Q: What does r2SCAN meta-GGA give for tetragonal Ba2TcSe4 [I4/mmm] (biaxial ε_∥ = +1.2%, (100) plane)?
A: The mean atomic volume is 28.5 Å^3/atom.

Task: estimate the HSE06 hybrid DFT result for rhombohedral PbZrN2 [R-3m].
Answer: mean atomic volume 14.6 Å^3/atom

Task: estimate the DFT (PBEsol) result for orthorhombic SrPb3Ti4O12 [Amm2].
Answer: mean atomic volume 12.4 Å^3/atom

In experiments on NbO2 (I41/a), the volume is 11.69 Å³/atom (diffraction).
Task: estimate the MACE-MPA-0 (machine-learned potential) result for alpha-NbO2 [I41/a].
Answer: mean atomic volume 12.2 Å^3/atom

Measurements on Pd3Sn (Pm-3m) find a volume of 15.61 Å³/atom (diffraction).
Q: What does r2SCAN-L give for Pd3Sn [Fm-3m]?
A: The mean atomic volume is 16.4 Å^3/atom.

Q: What does rVV10 give for A15 V3Ga?
A: The mean atomic volume is 13.8 Å^3/atom.

Task: estimate the DFT (PBEsol) result for hexagonal LaCu [P63/mmc].
Answer: mean atomic volume 24.0 Å^3/atom

Task: estimate the DFT (PBEsol) result for Ti2PdNi3Al2 [P3m1] (-2% uniaxial strain along [1-100]).
Answer: mean atomic volume 13.5 Å^3/atom

Task: estimate the MACE-MPA-0 (machine-learned potential) result for trigonal Al4N2AsSb [P3m1].
Answer: mean atomic volume 16.8 Å^3/atom

Q: What does HSE06 hybrid DFT give for hexagonal Ti4SnSiC2 [P-6m2] (ε_[11-20] = +0.5%, uniaxial)?
A: The mean atomic volume is 13.7 Å^3/atom.

Task: estimate the PET-OMAD-S (machine-learned potential) result for hexagonal Hf5AlC2 [P-6m2].
Answer: mean atomic volume 16.9 Å^3/atom

Q: What does MACE-MPA-0 (machine-learned potential) give for tetragonal Ag2AlGaS4 [I-42m]?
A: The mean atomic volume is 21.9 Å^3/atom.

Task: estimate the HSE06 hybrid DFT result for orthorhombic CuH2OCl [Pmma] (remark: doubtful: it relaxed to a cell whose proportions differ from the given one's by over 8%).
Answer: mean atomic volume 12.0 Å^3/atom

Q: What does PET-MAD-S 1.6 (machine-learned potential) give for tetragonal In9SnBi2 [P4/mmm] (biaxial ε_∥ = +0.5%, (001) plane)?
A: The mean atomic volume is 27.3 Å^3/atom.

Q: What does MS1 give for tetragonal InGa2BSb4 [P-4m2]?
A: The mean atomic volume is 27.4 Å^3/atom.

Q: What does DFT (PBEsol) give for tetragonal Mo6SnSi [P4/mmm]?
A: The mean atomic volume is 15.4 Å^3/atom.

Q: What does MACE-MPA-0 (machine-learned potential) give for Mn2Fe5Co [P4mm]?
A: The mean atomic volume is 11.6 Å^3/atom.

Q: What does SevenNet-0 (machine-learned potential) give for monoclinic Pb2Sn2HgS5 [Cm] (Cm-ordered, unlike-pair fraction 14%)?
A: The mean atomic volume is 26.6 Å^3/atom.

Task: estimate the PET-OMat-S (machine-learned potential) result for Fe6CoPtNi4 [Amm2].
Answer: mean atomic volume 11.7 Å^3/atom

Task: estimate the rev-vdW-DF2 result for hexagonal Sn2Se3Te [P-6m2].
Answer: mean atomic volume 26.5 Å^3/atom

Task: estimate the r2SCAN meta-GGA result for Mg2HfO4 [C2/m].
Answer: mean atomic volume 12.6 Å^3/atom

Q: What does HSE06+D3 give for monoclinic NbOBrI2 [C2/m]?
A: The mean atomic volume is 30.6 Å^3/atom.

Task: estimate the DFT (PBEsol) result for tetragonal Pb4PBiS [I4mm] (external pressure of 1 GPa).
Answer: mean atomic volume 29.1 Å^3/atom

Q: What does r2SCAN meta-GGA give for Pd2PtCd2O8 [C2/m]?
A: The mean atomic volume is 12.6 Å^3/atom.

Task: estimate the r2SCAN meta-GGA result for monoclinic Sc4Mn2Fe2Si3Ge [Pm] (biaxial ε_∥ = +1.5%, (010) plane).
Answer: mean atomic volume 16.6 Å^3/atom

Task: estimate the r2SCAN meta-GGA result for orthorhombic Cr2C [Pnnm].
Answer: mean atomic volume 9.7 Å^3/atom

Experimentally, AgAlS2 (P3m1) has a volume of 18.14 Å³/atom (diffraction).
Q: What does SCAN give for rhombohedral AgAlS2 [R3m]?
A: The mean atomic volume is 18.3 Å^3/atom.

Q: What does TM give for cubic Ba2MnNbO6 [Fm-3m] (remark: not the ground state)?
A: The mean atomic volume is 13.2 Å^3/atom.

Q: What does PET-OMAD-S (machine-learned potential) give for LaY2ScP4 [Imma] (-1.5% biaxial strain in the (001) plane)?
A: The mean atomic volume is 22.0 Å^3/atom.

Task: estimate the WC result for cubic NiLiAs [F-43m].
Answer: mean atomic volume 14.0 Å^3/atom

Task: estimate the DFT (PBEsol) result for Sr2MnReO6 [Fm-3m] (at 16 GPa) (remark: doubtful).
Answer: mean atomic volume 10.8 Å^3/atom

Q: What does DFT (PBEsol) give for tetragonal Y2Ni3MnGe4 [P-4m2]?
A: The mean atomic volume is 15.7 Å^3/atom.